Task: estimate the HSE06 hybrid DFT result for PtMnF$_{6}$ [R$\bar{3}$, #148] (uniaxial strain ∥ [11$\bar{2}$0]: +1%).
Answer: volume 14 Å³/atom
As measured, unstrained PtMnF6 (R-3) has a volume of 13.30 Å³/atom (diffraction).